With PBEsol, we obtain for rhombohedral Sb4MnSe8 (R-3m, No. 166) (+1.6% isotropic strain within the (0001) plane) a density of states within about 0.4 eV of the Fermi level of 0.409 states/eV per atom, a spin polarisation near the Fermi level of 13.66 %, a largest spin moment on one atom of 3.732 μB, an energy relative to the unstrained cell of 3.186 meV/atom and a mean in-plane stress, positive in tension of 1.304 GPa.
Calculations on cubic silicon ditelluride (SiTe2) (Pa-3, No. 205) (uniaxial strain ε = +1.6% along [111]) with HSE06 yield a calculated band gap of 0.00 eV.
Calculations on tetragonal WNi4Ag3 (I4/mmm, No. 139) (cell parameters taken from WPt4Ag3) with PET-OMat-S (machine-learned potential) yield an elastic constant C11 of 84.16 GPa, an elastic constant C12 of 35.00 GPa, an elastic constant C13 of 15.99 GPa, an elastic constant C33 of 0.37 GPa and an elastic constant C44 of 26.22 GPa.
Calculations on rhombohedral Co5PdNi2 (R3m, No. 160) with r2SCAN yield a density of states within about 0.2 eV of the Fermi level of 0.894 states/eV per atom, a spin polarisation near the Fermi level of -68.61 % and a largest spin moment on one atom of 2.003 μB.
Calculations on tetragonal Hg2Zn5S7 (I-4m2, No. 119) (-1% isotropic strain within the (001) plane) with HSE06 yield a calculated band gap of 1.72 eV.
Calculations on rhombohedral B13N2 (R-3m, No. 166) with LDA yield a calculated band gap of 0.00 eV.
Calculations on germanium-IV with PBEsol yield a volume of 21.0 Å³/atom. In the lab, Ge (Fd-3m) shows a volume of 22.64 Å³/atom (298 K, diffraction).
Calculations on tetragonal Ga2AsBi (I-42d, No. 122) with MACE-MPA-0 (machine-learned potential) yield an energy of formation of -0.13 eV/atom.
Calculations on orthorhombic Pd3Ni3Cd2 (Pmmm, No. 47) with PBEsol yield a volume of 14.0 Å³/atom.
Calculations on orthorhombic Sc2Zn5In (Amm2, No. 38) with r2SCAN yield a density of states within about 0.2 eV of the Fermi level of 0.441 states/eV per atom.
Calculations on monoclinic K2Na3Br5 (C2/m, No. 12) with mTASK yield a mean electron mass of 0.45 m_e.
Calculations on tetragonal W3CoNi4 (P4/mmm, No. 123) with OFR2 yield a density of states within about 0.2 eV of the Fermi level of 0.867 states/eV per atom, a spin polarisation near the Fermi level of -27.06 % and a largest spin moment on one atom of 1.820 μB.